Computed values

Task: estimate the HSE12 result for a 2D sheet of ScSiSe₃ (No. 148) (1L nanosheet).
Answer: calculated energy gap 2.48 eV

Task: estimate the HSE06 result for CaAgF₃ (112̄0) (No. 161) (t_film = 5.9 Å).
Answer: calculated energy gap 4.42 eV

Q: What does HSE06 give for Zn₃S₂Te (No. 44)?
A: The calculated energy gap is 2.09 eV.

Task: estimate the r²SCAN result for K₂Se₅ (No. 12).
Answer: calculated energy gap 0.98 eV

Q: What does r²SCAN give for CaRh₂GaSi (1 0 0) (No. 107) (t_film = 4.1 Å)?
A: The calculated energy gap is 0.00 eV.

Task: estimate the LDA result for the (110) surface of IrRhZnSi (F-43m) (8.4 Å film).
Answer: calculated energy gap 0.00 eV

Q: What does HSE03 give for the (001) surface of Lu2TiO5 (Cmcm) (5.1 Å film)?
A: The calculated energy gap is 3.62 eV.

Task: estimate the HSE06 result for the (001) surface of LiBiF4 (I41/a) (11.2 Å film).
Answer: calculated energy gap 5.95 eV

Q: What does r²SCAN give for Ta₅Nb₃N₁₂ (No. 6)?
A: The calculated energy gap is 0.00 eV.

Q: What does HSE06 give for KNaGdTaO₅ (No. 129)?
A: The calculated energy gap is 4.88 eV.

Q: What does LDA give for Cs₂GeI₄ (1 0 0) (No. 139) (t_film = 14.5 Å)?
A: The calculated energy gap is 1.00 eV.

Q: What does PBEsol give for Ti₈Fe₆IrRh (No. 139)?
A: The calculated energy gap is 0.00 eV.

Task: estimate the r²SCAN result for AgAlTe₂ (No. 31).
Answer: calculated energy gap 0.30 eV
In the lab, AgAlTe2 (I-42d) shows a band gap of 2.27 eV.

Task: estimate the PBEsol result for In₃Al₂P₅ (0 1 0) (No. 8) (t_film = 8.1 Å).
Answer: calculated energy gap 1.35 eV
Experimentally, In3Al2P5 (alloy, P63mc) has a band gap of 2.23 eV (nanostructure, 300 K, photoluminescence).

Q: What does HSEsol give for a (100) film of NiHfAs2 (about 10 Å thick (on the ordered crystal's own axes), with P for the outermost As)?
A: The calculated energy gap is 0.00 eV.

Q: What does WC give for TaPt (P4/nmm)?
A: The calculated energy gap is 0.00 eV.
When TaPt (phase not stated) is measured, the band gap is 0 eV (a metal, no gap).

Q: What does r²SCAN-L give for the (100) surface of Zr4IrGa (I422) (13.2 Å film)?
A: The calculated energy gap is 0.00 eV.

Task: estimate the TM result for a (100) thin film of Ti₂MoAl₃ (thickness: approx. 8 Å, indexing: ordered cell).
Answer: calculated energy gap 0.00 eV

Task: estimate the r²SCAN result for NaCoF₃ (0 0 1) (No. 62) (t_film = 10.7 Å) (remark: not the ground state).
Answer: calculated energy gap 1.57 eV

Q: What does LDA give for Sc₂ZrO (No. 194)?
A: The calculated energy gap is 0.00 eV.

Task: estimate the HSE06 result for ScSe₂ (0 0 1) (No. 12) (t_film = 20.9 Å).
Answer: calculated energy gap 1.31 eV

Task: estimate the SCAN+rVV10 result for KRb₃CdP₂ (No. 160).
Answer: calculated energy gap 1.01 eV

Q: What does HSE06+D3(BJ) give for TaNiTe₂ (No. 53)?
A: The calculated energy gap is 0.00 eV.

Q: What does PBEsol give for perovskite BiInO₃ (0 1 0) (No. 33) (t_film = 8.4 Å)?
A: The calculated energy gap is 2.50 eV.